lithium tetrachlorogallate (LiGaCl₄) (I4̄) | PET-MAD-S 1.6 (machine-learned potential) | shear modulus (Hill average) 4.51 GPa | Young's modulus (Hill average) 11.11 GPa | elastic constant C11 10.03 GPa | elastic constant C12 2.53 GPa | elastic constant C13 7.42 GPa | elastic constant C33 15.34 GPa
MnAg5Al (P4/mmm) | SevenNet-l3i5 (machine-learned potential) (remark: doubtful: it relaxed to a cell whose proportions differ from the given one's by over 8%) | shear modulus (Hill average) 22.98 GPa | Young's modulus (Hill average) 63.44 GPa | highest zone-centre vibration of the computed cell 272.4 cm⁻¹ | Poisson's ratio (Hill average) 0.380 | longitudinal speed of sound in a polycrystal 3.855 km/s | transverse speed of sound in a polycrystal 1.694 km/s
Ir-Rh-Pt-Al compound IrRhPt₄Al₈ (P2/m) | PET-OMat-S (machine-learned potential) | shear modulus (Hill average) 85.63 GPa | Young's modulus (Hill average) 218.6 GPa | Poisson's ratio (Hill average) 0.276 | longitudinal speed of sound in a polycrystal 5.286 km/s | transverse speed of sound in a polycrystal 2.938 km/s | elastic Debye temperature 391.2 K
cubic perovskite cesium lead trichloride | r²SCAN | shear modulus (Hill average) 10.56 GPa | Young's modulus (Hill average) 27.79 GPa | elastic constant C11 58.46 GPa | elastic constant C12 8.40 GPa | elastic constant C44 5.40 GPa [measured: shear modulus 5.67 GPa (cubic perovskite, 323 K, Hill average of single-crystal constants, pulse ultrasonic elastic constants), C44 5.04 GPa (by ultrasound)]
Al7P2AsSb4 (R3m) | PET-MAD-S 1.6 (machine-learned potential) | shear modulus (Hill average) 32.89 GPa | Young's modulus (Hill average) 83.37 GPa | elastic constant C11 106.5 GPa | elastic constant C12 37.42 GPa | elastic constant C13 31.51 GPa | elastic constant C33 123.9 GPa
W-Co-Pt compound W₂CoPt (Pmmm) | MACE-MPA-0 (machine-learned potential) | shear modulus (Hill average) 140.4 GPa | Young's modulus (Hill average) 364.7 GPa | Poisson's ratio (Hill average) 0.299 | longitudinal speed of sound in a polycrystal 5.219 km/s | transverse speed of sound in a polycrystal 2.796 km/s | elastic Debye temperature 382.4 K
gallium indium nitride Ga₄In₃N₇ (R3m) | GGA-PBEsol | shear modulus (Hill average) 72.65 GPa | Young's modulus (Hill average) 189.0 GPa | elastic constant C11 270.1 GPa | elastic constant C12 101.6 GPa | elastic constant C13 88.16 GPa
ordered Cd₀.₇₅Mg₀.₂₅S₀.₅Se₀.₅ (R3̄m) | MACE-MPA-0 (machine-learned potential) | shear modulus (Hill average) 30.50 GPa | Young's modulus (Hill average) 79.12 GPa | elastic constant C11 106.1 GPa | elastic constant C12 43.55 GPa | elastic constant C13 44.99 GPa | elastic constant C33 105.1 GPa
ordered W₀.₂₅Mo₀.₇₅ (Fm3̄m), 5 GPa | GGA-PBEsol | shear modulus (Hill average) 142.4 GPa | Young's modulus (Hill average) 370.8 GPa | elastic constant C11 541.3 GPa | elastic constant C12 197.4 GPa | elastic constant C44 125.5 GPa | Poisson's ratio (Hill average) 0.302
calcium indium vanadium fluoride CaInVF₆ (P312) | PET-OMat-S (machine-learned potential) | shear modulus (Hill average) 10.97 GPa | Young's modulus (Hill average) 29.04 GPa | elastic constant C11 62.68 GPa | elastic constant C12 37.77 GPa | elastic constant C13 16.73 GPa | elastic constant C33 23.71 GPa
molybdenum titanium niobium nitride MoTi₂NbN₄ (R3m) | SevenNet-0 (machine-learned potential) | shear modulus (Hill average) 73.55 GPa | Young's modulus (Hill average) 201.1 GPa | elastic constant C11 375.4 GPa | elastic constant C12 207.4 GPa | elastic constant C13 205.9 GPa | elastic constant C33 295.4 GPa
Ti2Ag5 (I4/mmm) | PET-OMat-S (machine-learned potential) | shear modulus (Hill average) 27.20 GPa | Young's modulus (Hill average) 74.23 GPa | elastic constant C11 147.5 GPa | elastic constant C12 40.19 GPa | elastic constant C13 85.59 GPa | elastic constant C33 103.2 GPa
Au-Ni compound Au₇Ni (I4/mmm) | PET-OMat-S (machine-learned potential) | shear modulus (Hill average) 15.23 GPa | Young's modulus (Hill average) 44.10 GPa | elastic constant C11 152.0 GPa | elastic constant C12 133.0 GPa | elastic constant C13 136.2 GPa | elastic constant C33 151.6 GPa
silver magnesium indium telluride AgMgInTe₃ (Cm) | MACE-MPA-0 (machine-learned potential) | shear modulus (Hill average) 11.18 GPa | Young's modulus (Hill average) 30.27 GPa | Poisson's ratio (Hill average) 0.353 | longitudinal speed of sound in a polycrystal 3.145 km/s | transverse speed of sound in a polycrystal 1.497 km/s | elastic Debye temperature 153.4 K
cobalt monosilicide (CoSi) (P2₁3), lattice fixed to that of VSi | r²SCAN | shear modulus (Hill average) 51.32 GPa | Young's modulus (Hill average) 52.83 GPa | elastic constant C11 52.72 GPa | elastic constant C12 -12.96 GPa | elastic constant C44 69.24 GPa | Poisson's ratio (Hill average) -0.485 [measured: unstrained CoSi (P213): C11 354.3 GPa (single crystal, 6.5 K, sound velocities), C12 131.3 GPa (single crystal, 300 K), C44 115.9 GPa (single crystal, 300 K)]
platinum iridium nickel silicide Pt₂IrNiSi₄ (Pm) | MACE-MPA-0 (machine-learned potential) | shear modulus (Hill average) 82.21 GPa | Young's modulus (Hill average) 215.6 GPa | Poisson's ratio (Hill average) 0.311 | longitudinal speed of sound in a polycrystal 5.240 km/s | transverse speed of sound in a polycrystal 2.744 km/s | elastic Debye temperature 376.3 K